PbTa2O6 (lead metatantalate) [No. 6] | r2SCAN | volume 14 Å³/atom
BaRu2H6 [No. 227] | r2SCAN | volume 10 Å³/atom
LiIn2S4 [No. 227] | LDA | volume 21 Å³/atom
Gd2Y2O4TeF2 [I4/mmm] | r2SCAN | volume 16 Å³/atom
CdTi3O7 [No. 9] | HSE06 | volume 11 Å³/atom
Ba(O2)3 [No. 15] | r2SCAN | volume 16 Å³/atom
La2CuAlO6 [R-3] | r²SCANh | volume 11 Å³/atom
t-aluminium trifluoride | r2SCAN | volume 12 Å³/atom [expt.: volume = 11.63 Å³/atom (diffraction)]
GaCrVO4Cl [No. 12] | r²SCAN+U | volume 12 Å³/atom
Er2VO5 [No. 62] | r²SCAN+U | volume 13 Å³/atom
ZnBeTe2 [R3m] | r²SCAN+rVV10 | volume 25 Å³/atom
K2NiO3 [No. 63] | r²SCAN+U | volume 18 Å³/atom
Ga3OCl5 [No. 2] | r²SCAN+rVV10 | volume 26 Å³/atom
Sb2OSeS [P21/m] | HSE06+D3 | volume 21 Å³/atom
PbZrMoO6 [No. 160] | r2SCAN | volume 15 Å³/atom
LaGeTaO6 [No. 149] | r2SCAN | volume 13 Å³/atom
GaN5 [No. 8] | HSE06 | volume 17 Å³/atom
CsDySb2Se5 [Pnma] | r²SCAN+rVV10 | volume 30 Å³/atom
BiAs (bismuth arsenide) [No. 62] | HSE06+D3 | volume 26 Å³/atom
Si2(CN2)N2 [No. 41] | r²SCAN+rVV10 | volume 13 Å³/atom
Sr2PaP3 [No. 70] | r²SCAN+rVV10 | volume 26 Å³/atom
CuAsTe [No. 62] | HSE06 | volume 25 Å³/atom
CmVO4 [I41/a] | r²SCAN+U | volume 13 Å³/atom
DyCuIn [No. 189] | r2SCAN | volume 21 Å³/atom
Co2PdTe4 [No. 227] | r2SCAN | volume 22 Å³/atom
Cu9Be4AuSi4B2S20 [P1] | r2SCAN | volume 16 Å³/atom
Y2InZrN2 [No. 194] | PBEsol | volume 17 Å³/atom
MnPdO4 [No. 18] | r²SCAN+U | volume 10 Å³/atom
CaGa2Te2S2 [No. 166] | HSE06+D3 | volume 27 Å³/atom
Sr3Zn3Sb4 [No. 220] | r2SCAN | volume 27 Å³/atom
Tl2Ca2Pb2Mg3Ge4S16 [I-42d] | HSE06 | volume 24 Å³/atom
Nb3W [Immm] | r2SCAN | volume 17 Å³/atom